DFT results

Task: estimate the hybrid DFT (HSE06) result for the neutral Cu self-interstitial (Cu_i) in tetragonal AgCu2S4Sb in I-42m (32-atom host supercell).
Answer: calculated widest gap in the density of states around E_F 0.583 eV and calculated energy separation between the highest filled and lowest empty states 0.000 eV

Q: What does MS-B86bl give for TlCdAsBr6 in P312?
A: The calculated widest gap in the density of states around E_F is 2.621 eV and the calculated energy separation between the highest filled and lowest empty states is 2.621 eV.

Q: What does hybrid DFT (HSE06) give for neutral H in an interstitial position (H_i) in monoclinic CsIn2O2Rb in Cm (36-atom host supercell)?
A: The calculated widest gap in the density of states around E_F is 0.860 eV, the calculated energy separation between the highest filled and lowest empty states is 0.860 eV, the net magnetic moment of the simulation cell (spin only) is 1 Bohr magnetons and the maximum atom-resolved spin moment is 0.103 Bohr magnetons.

Task: estimate the DSH result for trigonal BeTe2Zn in P3m1.
Answer: calculated widest gap in the density of states around E_F 2.928 eV and calculated energy separation between the highest filled and lowest empty states 2.928 eV

Q: What does HSEsol give for As substituting for S (site 1 of 3) in a sheet of Hf2Pt2S3Se5 (1 in 9)?
A: The calculated widest gap in the density of states around E_F is 1.059 eV, the calculated energy separation between the highest filled and lowest empty states is 1.059 eV, the net magnetic moment of the simulation cell (spin only) is 1 Bohr magnetons and the maximum atom-resolved spin moment is 0.333 Bohr magnetons.

Task: estimate the Hartree-Fock result for P substituting for O (next to 1 Ag and 3 Ga) in Ag2InGaO4 in P-3m1 (1 in 16).
Answer: calculated widest gap in the density of states around E_F 1.957 eV and calculated energy separation between the highest filled and lowest empty states 0.000 eV

Task: estimate the DFT (PBEsol) result for Pt substituting for Ag (4-fold site) in Ag2SiS3 in P21/c (6.25% Pt) (remark: doubtful).
Answer: calculated widest gap in the density of states around E_F 0.534 eV

Q: What does HSE06+D3(BJ) give for Cd at the Bi position (Cd_Bi) (next to 6 Te) in sulphotsumoite (Bi3STe2) (x_Cd = 4.17%)?
A: The calculated widest gap in the density of states around E_F is 0.202 eV and the calculated energy separation between the highest filled and lowest empty states is 0.000 eV.

Q: What does vdW-DF3-opt2 give for a neutral As-on-Al antisite defect (As_Al) in tetragonal ordered In0.75Al0.25As in I-42m (40-atom host supercell)?
A: The calculated widest gap in the density of states around E_F is 0.283 eV and the calculated energy separation between the highest filled and lowest empty states is 0.283 eV.

Q: What does hybrid DFT (HSE06) give for Ta at the Mo position (Ta_Mo) (site 2 of 2) in rhombohedral Ca3MoO6 in R-3 (1 out of 4)?
A: The calculated widest gap in the density of states around E_F is 3.433 eV, the calculated energy separation between the highest filled and lowest empty states is 0.693 eV, the net magnetic moment of the simulation cell (spin only) is 1 Bohr magnetons and the maximum atom-resolved spin moment is 0.166 Bohr magnetons.

Task: estimate the hybrid DFT (HSE06) result for a neutral vacant Mg site (Vac_Mg) (site 1 of 2) in monoclinic Cd3Mg2Se6Zn in Cm (36-atom host supercell).
Answer: calculated widest gap in the density of states around E_F 1.862 eV, calculated energy separation between the highest filled and lowest empty states 0.000 eV and maximum atom-resolved spin moment 0.319 Bohr magnetons

Q: What does BLYP give for a neutral Bi interstitial in NaGeBiTe3 in P3m1 (24-atom cell)?
A: The calculated widest gap in the density of states around E_F is 0.417 eV and the calculated energy separation between the highest filled and lowest empty states is 0.000 eV.

Task: estimate the r²SCAN+D3(BJ)-ATM result for rhombohedral Cd2S5SeZn4 in R3m.
Answer: calculated widest gap in the density of states around E_F 1.143 eV and calculated energy separation between the highest filled and lowest empty states 1.143 eV

Task: estimate the hybrid DFT (HSE06) result for hexagonal BeSTe2Zn2 in P6_3mc.
Answer: calculated widest gap in the density of states around E_F 1.514 eV and calculated energy separation between the highest filled and lowest empty states 1.514 eV

Task: estimate the hybrid DFT (HSE06) result for Ge substituting for P (site 1 of 2) in Mg2Sn2P3As in C2 (1 in 12) (remark: doubtful).
Answer: calculated widest gap in the density of states around E_F 0.593 eV

Task: estimate the SOGGA result for melilite-type Ge2MnO7Sr2.
Answer: calculated widest gap in the density of states around E_F 0.955 eV and calculated energy separation between the highest filled and lowest empty states 0.955 eV
When it is measured, the band gap is 3.5 eV (powder, diffuse reflectance).